C4H4Mn3O10P2 (P-1): calculated and measured properties

Volume. Measurements give 10.93 Å³/atom (293 K, diffraction). Calculations give 10.65 Å³/atom with r²SCAN+U+rVV10.